First-principles data

At the r2SCAN+rVV10 level, TeSe2 in C2 (remark: without LO-TO splitting) shows a highest-frequency Γ mode without LO–TO splitting of 194 1/cm.

At the DFT (r2SCAN) level, CaAl2SiO6 in Cc (remark: without LO-TO splitting) shows a highest-frequency Γ mode without LO–TO splitting of 1033 1/cm.

According to DFT (r2SCAN), GeLu₂O₅ in P2₁/c, No. 14 (remark: without LO-TO splitting) has a highest-frequency Γ mode without LO–TO splitting of 850 1/cm.

At the r2SCAN+U+rVV10 level, MoN2F5 in Immm (remark: without LO-TO splitting) shows a highest-frequency Γ mode without LO–TO splitting of 2413 1/cm.

According to DFT (r2SCAN), BaO₅TeZn in C2/c, No. 15 (remark: has imaginary modes; without LO-TO splitting) has a highest-frequency Γ mode without LO–TO splitting of 778 1/cm.

According to DFT (r2SCAN), La₂O₅Sn in Pbam, No. 55 (remark: without LO-TO splitting) has a highest-frequency Γ mode without LO–TO splitting of 594 1/cm.

According to r2SCAN+U, FeH₂O₆P₂Rb in P6₃mc, No. 186 (remark: without LO-TO splitting) has a highest-frequency Γ mode without LO–TO splitting of 2560 1/cm.

According to DFT (r2SCAN), Mg₃N₃W in Cmcm, No. 63 (remark: without LO-TO splitting) has a highest-frequency Γ mode without LO–TO splitting of 812 1/cm.

According to DFT (r2SCAN), Pb2O(CO3) in P212121 (remark: without LO-TO splitting) has a highest-frequency Γ mode without LO–TO splitting of 1460 1/cm.

At the DFT (r2SCAN) level, CoNi3Si8 in Pm-3m (remark: without LO-TO splitting) shows a highest-frequency Γ mode without LO–TO splitting of 446 1/cm.

At the DFT (r2SCAN) level, lithium tetrahydridoberyllate in P2₁/c, No. 14 (remark: without LO-TO splitting) shows a highest-frequency Γ mode without LO–TO splitting of 1798 1/cm.

According to DFT (r2SCAN), monazite-type CaSO4 in P21/c (remark: without LO-TO splitting) has a highest-frequency Γ mode without LO–TO splitting of 1181 1/cm. When CaSO4 (Cmcm) is measured, the highest zone-centre phonon is 1160 cm⁻¹ (Raman).

According to r2SCAN+U, hexagonal strontium manganese trioxide in P6₃/mmc, No. 194 (remark: has imaginary modes; without LO-TO splitting) has a highest-frequency Γ mode without LO–TO splitting of 829 1/cm. As measured, SrMnO3 (Pm-3m) has a highest zone-centre phonon of 508 cm⁻¹ (polycrystal, 95.8% dense, 80 K, Raman).

According to r2SCAN+U, K5V3F14 in Cccm (remark: without LO-TO splitting) has a highest-frequency Γ mode without LO–TO splitting of 609 1/cm.

According to r2SCAN+rVV10, 2H-tungsten disulphide in P6₃/mmc, No. 194 (remark: without LO-TO splitting) has a highest-frequency Γ mode without LO–TO splitting of 442 1/cm. Experiment gives WS2 (P63/mmc) a highest zone-centre phonon of 438 cm⁻¹ (at 300 K, by infrared reflectance, on a pressed pellet).

According to DFT (r2SCAN), La5Y11O24 in P1 (remark: without LO-TO splitting) has a highest-frequency Γ mode without LO–TO splitting of 571 1/cm.